{"formula": "RbAg2AuS2", "sg": "C2/m", "case": "+0.8% biaxial strain in the (010) plane", "xc": "r²SCAN+rVV10", "volume [Å³/atom]": 26.7}
{"formula": "rock-salt CaTe", "sg": "Fm-3m", "case": "-1.2% biaxial strain in the (001) plane", "xc": "PET-OMat-S (machine-learned potential)", "volume [Å³/atom]": 32.1, "expt.": "unstrained CaTe (Fm-3m): volume 31.93 Å³/atom (diffraction)"}
{"formula": "tetragonal Cu2CdGeTe4", "sg": "I-42m", "xc": "MS1", "volume [Å³/atom]": 28.2}
{"formula": "LaSc2NO2", "sg": "P-3m1", "xc": "mBEEF", "volume [Å³/atom]": 13.0}
{"formula": "monoclinic elemental selenium (Se)", "sg": "C2", "xc": "LDA", "volume [Å³/atom]": 23.0, "expt.": "Se (P21/c): volume 30.28 Å³/atom (diffraction)"}
{"formula": "orthorhombic AlB2PAs2", "sg": "Imm2", "xc": "PET-MAD-S 1.6 (machine-learned potential)", "volume [Å³/atom]": 15.7}
{"formula": "trigonal ZnAt2", "sg": "P-3m1", "xc": "HSE06+D3", "volume [Å³/atom]": 35.4}
{"formula": "2H-germanium", "case": "uniaxially strained by +3% along [1-100]", "xc": "PET-MAD-S 1.6 (machine-learned potential)", "volume [Å³/atom]": 23.4, "expt.": "unstrained Ge (Fd-3m): volume 22.63 Å³/atom (diffraction)"}
{"formula": "monoclinic GeZr2O6", "sg": "Cm", "xc": "SevenNet-0+D3(BJ) (machine-learned potential)", "volume [Å³/atom]": 12.7}
{"formula": "tetragonal PtIn2", "sg": "I4/mcm", "xc": "SevenNet-0 (machine-learned potential)", "volume [Å³/atom]": 21.5, "expt.": "PtIn2 (Fm-3m): volume 21.37 Å³/atom (diffraction)"}
{"formula": "SnSbO2I", "sg": "I4mm", "xc": "PBEsol", "volume [Å³/atom]": 20.1}
{"formula": "tetragonal Pt2ZnAl", "sg": "P4/mmm", "xc": "r2SCAN", "volume [Å³/atom]": 14.2}